First-principles data

ZnGaInO$_{4}$(11$\bar{2}$0) slab (R3m, rhombohedral), thickness t = 8.4 Å by HSE06@PBE -> ionization potential 7.5 eV
Mg$_{5}$S$_{4}$Te(100) slab (I$\bar{4}$m2, tetragonal), thickness t = 6.2 Å by r2SCAN+rVV10 -> ionization potential 5.2 eV
YGaSc2Al2N6 (C2) by DFT-LDA -> electron effective mass 0.41 m_e
Zn$_{4}$HgSe$_{4}$Te(100) slab (Imm2, orthorhombic), thickness t = 4.2 Å by r2SCAN+D4 -> theoretical smallest direct gap 1.993 eV
HgCdSSe (R3m, rhombohedral), V$_{Cd}^{0}$, 28-site supercell by r2SCAN meta-GGA (remark: doubtful: the moment doesn't fit the electron count, so bands are partly filled on this k-mesh) -> net spin moment of the cell 1.249 μB, largest spin moment on one atom 0.160 μB
NbRu2Al (P4/mmm) by DFT (PBE) -> density of states within about 0.4 eV of the Fermi level 0.328 states/eV per atom
ZnHgSTe (R3m) by PET-OMat-S (machine-learned potential) -> highest zone-centre vibration of the computed cell 281.5 cm⁻¹
Ni$_{5}$Fe$_{3}$ (Amm2, orthorhombic) by DFT (PBEsol) -> magnetic moment 1.3 μB/atom
Mg3Sb2 (P-3m1), neutral F interstitial, 30-atom cell by AM05 (remark: doubtful) -> net spin moment of the cell 0.435 μB, largest spin moment on one atom 0.083 μB
NbP2 (C2/m) by r2SCAN meta-GGA -> theoretical band gap 0.0 eV
OsO$_{2}$(100) slab (P4$_{2}$/mnm, tetragonal), thickness t = 8.9 Å by r2SCAN+rVV10 -> work function 5.5 eV
CdI2-type MgBr$_{2}$ (P$\bar{3}$m1, trigonal), isolated sheet, 3-layer by DFT (PBE) -> electron affinity 2.7 eV
CdB$_{4}$Sn (Pmmm, orthorhombic), Al$_{Cd}$, 1 out of 4 by r2SCAN+rVV10 (remark: doubtful: it includes the strain energy of another functional's geometry) -> substitution energy -0.6 eV
MoWSe$_{2}$Te$_{2}$ (P3m1, trigonal), Sb$_{W}$, 1 out of 4 by rev-vdW-DF2 -> lattice constant a 3.475 Å, lattice constant c 13.54 Å, mean distance from the doped site to its 6 nearest neighbours 2.875 Å, change in volume per atom 3.371 %
rocksalt TiC(001) slab, thickness t = 12.9 Å by DFT (PBEsol) -> work function 4.6 eV [experiment: work function 3.8 eV ((001) face, experiment quoted from Oshima et al.)]
GaAl$_{2}$In$_{9}$Te$_{3}$Se$_{9}$ (P31m, trigonal) by PET-MAD-S 1.6+D3(BJ) (machine-learned potential) -> shear modulus (Hill average) 16.09 GPa, Young's modulus (Hill average) 40.50 GPa, highest zone-centre vibration of the computed cell 349.7 cm⁻¹, energy of mixing from In3GaTeSe3 and In3AlTeSe3 in the P3m1 structure -1.880 meV/atom
ZnMg$_{5}$O$_{6}$ (C2/m, monoclinic) by DFT (PBE) -> lattice constant a 9.994 Å, lattice constant b 3.016 Å, lattice constant c 8.521 Å
Mo2SSeTe2 (P3m1, no. 156) by HSE06@PBE -> theoretical widest gap near the Fermi level 0.943 eV, theoretical gap between filled and empty levels 0.943 eV
TiZrBa$_{2}$O$_{6}$ (Amm2, orthorhombic), Ta$_{Ti}$, 1 out of 4 by SevenNet-0 (machine-learned potential) -> substitution energy 0.3 eV
Bi$_{4}$Se$_{3}$SCl$_{4}$ (Pm, monoclinic) by PBE+D3(BJ) -> mean distance from S to its 3 nearest neighbours 2.700 Å, mean distance from Se to its 3 nearest neighbours 2.808 Å
Sn$_{2}$ZrS$_{6}$ (C2/m, monoclinic), isolated sheet, thickness 1 layer by r2SCAN+D3(BJ) -> electron affinity 5.6 eV
AlScZnO$_{4}$ (Imma, orthorhombic) by DFT (PBEsol) -> volume 11 Å³/atom
BiZn (Pbca, orthorhombic) by DFT (PBE) -> density of states within about 0.4 eV of the Fermi level 0.156 states/eV per atom
Ga$_{5}$As$_{2}$Sb$_{3}$(100) slab (Imm2, orthorhombic), thickness t = 8.4 Å by r2SCAN meta-GGA -> theoretical band gap 1.0 eV